Calculated properties

formula	space group	system	theory	remark	ω_max(Γ) [cm-1]	measured
Cd2Zn4Se3Te3	P3m1	-	PET-OMat-S (machine-learned potential)	without LO-TO splitting	212	-
Ag9Zn	P4/m	-	SevenNet-0 (machine-learned potential)	without LO-TO splitting	147	-
C6H4F4Br2As2	P-1	-	PET-MAD-S 1.6+D3(BJ) (machine-learned potential)	without LO-TO splitting	3167	-
Ru2Co3PtAl6	P4/mmm	-	PET-OMat-S (machine-learned potential)	without LO-TO splitting	377	-
C38H22	P21/c	at 1 GPa	r2SCAN+D3(BJ)	without LO-TO splitting	3230	-
BiIrF6	R-3	-	MACE-MPA-0 (machine-learned potential)	without LO-TO splitting	544	-
Zr4Ag	C2/m	-	PET-OMAD-S (machine-learned potential)	without LO-TO splitting	176	-
Zn7Al	Fm-3m	-	DFT-PBEsol	without LO-TO splitting	316	-
GaB2NP2	P3m1	-	DFT-HSE06	without LO-TO splitting	940	-
TlCu7O4	C2/m	-	SevenNet-l3i5 (machine-learned potential)	doubtful: it relaxed to a cell whose proportions differ from the given one's by over 8%; without LO-TO splitting	610	-
Zr2WNb2C5	R-3m	-	PET-OMAD-S (machine-learned potential)	without LO-TO splitting	692	-
ZrSn2S2Se4	Cm	-	PET-OMat-S+D3(BJ) (machine-learned potential)	without LO-TO splitting	299	-
Ag4WO5	I4/m	-	PET-OMAD-S (machine-learned potential)	without LO-TO splitting	696	-
KIn3Sb2Te2	P-4m2	-	PET-MAD-S 1.6 (machine-learned potential)	without LO-TO splitting	186	-
Ti8Ni3Ag	P4/mmm	-	PET-OMat-S (machine-learned potential)	without LO-TO splitting	305	-
ScLaAl2O6	P-3m1	-	SevenNet-l3i5+D3(BJ) (machine-learned potential)	without LO-TO splitting	796	-
NaZnPbSb	F-43m	-	MACE-MPA-0 (machine-learned potential)	without LO-TO splitting	127	-
XeF2	I4/mmm	-	MACE-MPA-0+D3(BJ) (machine-learned potential)	without LO-TO splitting	450	-
MnZnF4	C2/c	-	DFT-PBEsol	without LO-TO splitting	482	-
HfZr2Ni4As4	Pm	-	SevenNet-l3i5 (machine-learned potential)	without LO-TO splitting	249	-
MnCu4S5	I-4	-	MACE-MPA-0 (machine-learned potential)	without LO-TO splitting	359	-
ZnTaNbSb3	I212121	-	PET-OMat-S (machine-learned potential)	without LO-TO splitting	241	-
La4Zn3	R-3	-	DFT-PBEsol	without LO-TO splitting	134	-
TaRu5CoAl5	I-4m2	-	DFT-PBEsol	without LO-TO splitting	372	-
ordered Cd0.5Hg0.25Zn0.25Te	Pm	-	Stillinger-Weber (force field)	without LO-TO splitting	256	-
PdS	P63/mmc	-2% biaxial strain in the (0001) plane	DFT-r2SCAN	without LO-TO splitting	224	unstrained PdS (tetragonal PdS, P42/m): highest zone-centre phonon = 400.1 cm⁻¹ (ceramic, 10 K, Raman scattering)
Ti2FePt	P4/mmm	-	DFT-PBEsol	without LO-TO splitting	330	-
ScTiTa2O8	P2	-	SevenNet-l3i5 (machine-learned potential)	without LO-TO splitting	729	-
LiNbRhTl	F-43m	-	MACE-MPA-0 (machine-learned potential)	without LO-TO splitting	389	-
Al3B3As4Sb2	P3m1	-	MACE-MPA-0 (machine-learned potential)	without LO-TO splitting	470	-
BaSrGa2F10	Imm2	-	PET-MAD-S 1.6+D3(BJ) (machine-learned potential)	without LO-TO splitting	641	-
ordered HgS0.25Se0.5Te0.25	P-4m2	-	Stillinger-Weber (force field)	without LO-TO splitting	333	-